Calculated properties

## Al2NP (#31)
PET-OMat-S (machine-learned potential) results
remark: without LO-TO splitting
highest-frequency Γ mode without LO–TO splitting: 613 cm-1

## LiTaO3 (Cmcm)
PBE results
G_Hill: 21.86 GPa
E_Hill: 59.32 GPa
νH: 0.357
vL (polycrystal): 4.252 km/s
transverse wave speed cT in a polycrystalline solid: 2.005 km/s
experiment: LiTaO3 (R3c): Young's modulus 200 GPa (approximate value), longitudinal speed of sound 6.19 km/s; LiTaO3 (trigonal, R3c): shear modulus 92.02 GPa (298 K, Hill average of single-crystal elastic constants), Poisson's ratio 0.207 (298 K, Hill average of single-crystal elastic constants), transverse speed of sound 3.514 km/s (298 K, Hill average of measured adiabatic single-crystal elastic constants)

## trigonal Te (P3221)
r2SCAN results
K0: 16 GPa
experiment: bulk modulus 24 GPa

## BiSbSe2Te (#160)
HSE06 results
calculated lowest direct band-gap energy E_dir: 0.685 eV
experiment: BiSbSe2Te (tetradymite solid solution, R-3m): band gap 0.3 eV (77 K, scanning tunneling spectroscopy)

## AlGa2N3 (#186)
PBE+D3(BJ) results
orientationally averaged effective hole mass (harmonic average): 0.552 m_0

## Si4GeSn3 (P2), +0.75% shear strain between [001] and [010]
LDA results
E_strain: 0.228 meV per atom
shear stress: 0.396 GPa

## CrZrHfN3 (#156)
PBE results
DOS within ~0.4 eV of EF: 0.303 states/eV per atom
maximum site-projected spin moment: 1.850 Bohr magnetons

## ZnGeSi2N4 (#82)
PET-OMat-S (machine-learned potential) results
mean atomic volume: 12 Å³/atom

## Tl3SbS3 (#160), under +2.25% shear between [0001] and [1-100]
PBEsol results
calculated lowest direct band-gap energy E_dir: 1.095 eV

## WCdSr2O6 (#44)
LAK results
remark: doubtful: it includes the strain energy of another functional's geometry
enthalpy of formation: -2.6 eV per atom

## PtTa3Si4 (#6)
MACE-MPA-0 (machine-learned potential) results
remark: doubtful: it relaxed to a cell whose proportions differ from the given one's by over 8%; without LO-TO splitting
highest-frequency Γ mode without LO–TO splitting: 380 cm-1

## hcp Co, biaxial ε∥ = +0.8%, (0001) plane
PBEsol results
DOS within ~0.2 eV of EF: 0.828 states/eV per atom
spin polarization around the Fermi energy: -63.18 %
maximum site-projected spin moment: 1.666 Bohr magnetons
E_strain: 2.289 meV per atom
mean in-plane normal stress in the tension-positive convention: 4.139 GPa
experiment: unstrained Co (P63/mmc): ordered moment 1.71 μB (powder, for Co)

## NiRuV2Si2 (#160)
PET-OMat-S (machine-learned potential) results
second-order elastic constant C11: 223.4 GPa
second-order elastic constant C12: 108.3 GPa
second-order elastic constant C13: 136.5 GPa
second-order elastic constant C33: 205.7 GPa
second-order elastic constant C44: -6.04 GPa

## low cristobalite (SiO2)
PBE+D3(BJ)-ATM results
lowest optical phonon frequency at Γ (imaginary shown as negative): 57.36 cm-1

## GeSiS2Se2 (#5), -0.5% axial strain in the [001] direction
GW (G₀W₀@PBEsol) results
calculated band gap: 2.7 eV

## NiFeB2 (#8)
PBEsol results
net magnetic moment μ: 0.0 μB per atom